## Sn₂SSe₃ [Pc]
DFT (LDA) results
remark: doubtful: it includes the strain energy of another functional's geometry
energy of formation: -0.37 eV/atom

## In₃AsSb₂(100) [Imm2], 6.9 Å film
DFT (PBE) results
calculated band gap: 0.39 eV

## Bi₅Sb₃ [R3m], As replacing Sb (AsSb), 1 in 12
revTPSS results
remark: doubtful: it includes the strain energy of another functional's geometry
substitution energy: 0.06 eV

## t-hafnium(IV) oxide, Si replacing Hf (SiHf), under +3% of biaxial strain in the (001) plane, 25% Si
PBE0@PBE results
calculated widest gap near the Fermi level: 6.440 eV
calculated gap between filled and empty levels: 6.440 eV
expt.: undoped HfO2 (P21/c): band gap = 5.9 eV

## Si₃Ge₅ [P4̄3m]
PET-OMat-S (machine-learned potential) results
energy of formation: 0.02 eV/atom

## InBi₂SbS₆ [Cm]
PET-OMat-S+D3(BJ) (machine-learned potential) results
energy of formation: -0.43 eV/atom

## scandium sesquiselenide (Sc₂Se₃) [Pnma]
DFT (r2SCAN) results
calculated band gap: 0.49 eV
expt.: Sc2Se3 (Fddd): band gap = 2.13 eV

## γ-copper monobromide [F4̄3m], Ni replacing Cu (NiCu), 1 in 16
optB88-vdW results
net spin moment of the cell: 1 μB
largest spin moment on one atom: 0.791 μB

## Ga2AlP3 [P3m1], neutral Cu interstitial, 24-atom cell
HSEsol results
remark: doubtful
net spin moment of the cell: 0.500 μB
largest spin moment on one atom: 0.017 μB

## InTe [R3m], sheet, 2 layers
HSE06@PBE results
calculated smallest direct gap: 1.551 eV
expt.: InTe (P63/mmc): band gap = 2.1 eV (film, 1 layer, scanning tunnelling spectroscopy)

## TiHfSi₄ [Amm2], neutral Si-on-Hf antisite (SiHf), 30-atom cell
DFT (PBE) results
mean outward shift of the defect site's first shell of neighbours: -0.036 Å
largest shift of a host atom: 0.156 Å

## Ga₂SiTe(112̄0) [P3m1], 8.3 Å film
DFT (PBE) results
electron affinity: 3.98 eV

## Ni₅FeCoMn [P4/mmm]
MEAM (force field) results
shear modulus (Hill average): 75.38 GPa
Young's modulus (Hill average): 198.4 GPa
elastic constant C11: 241.4 GPa
elastic constant C12: 155.2 GPa
elastic constant C13: 143.6 GPa
elastic constant C33: 253.7 GPa

## β-trisilicon tetranitride, neutral missing Si atom (VSi), 28-atom cell, N-rich
PBE+D3 results
remark: doubtful: it includes the strain energy of another functional's geometry
defect formation energy: 8.30 eV

## Ru₅Mo [P6̄m2]
PW91 results
density of states within about 0.4 eV of the Fermi level: 0.879 states/eV per atom

## AlGa₃N₄(112̄0) [P3m1], 7.9 Å film
AM05 results
electron affinity: 3.61 eV

## SnPt, (101̄0) thin film, about 7 Å thick
DFT (LDA) results
work function: 4.53 eV

## perovskite gadolinium scandium oxide(100), 5.8 Å film
DFT (PBE) results
largest spin moment on one atom: 6.759 μB

## rhombohedral elemental bismuth(112̄0) [R3̄m], 4.6 Å film
DFT (PBE) results
mean distance to the nearest neighbour: 3.078 Å
distance between the film's outermost nuclei: 1.933 Å
shortest distance between two atoms: 3.078 Å

## InSc₃N₄(110) [P4/mmm], 4.6 Å film
r²SCAN+D3(BJ)-ATM results
electron affinity: 2.45 eV

## Bi₄AsTe₄I(010) [C2/m], 4.3 Å film
DFT (LDA) results
calculated smallest direct gap: 0.688 eV

## CSi3 [R3m], (11-20) surface, 8.2 Å film
DFT (PBEsol) results
density of states within about 0.2 eV of the Fermi level: 0.288 states/eV per atom

## D019 Ir₃W
DFT (r2SCAN) results
lattice constant a: 5.520 Å
lattice constant c: 4.405 Å
density: 21.73 g/cm³
mean distance to the nearest neighbour: 2.718 Å
shortest distance between two atoms: 2.717 Å
expt.: a = 5.496, c = 4.39 Å (diffraction)

## H2MnO2 [C2/m], neutral H vacancy, 30-atom cell, from the pure elements
rev-vdW-DF2 results
defect formation energy: 0.15 eV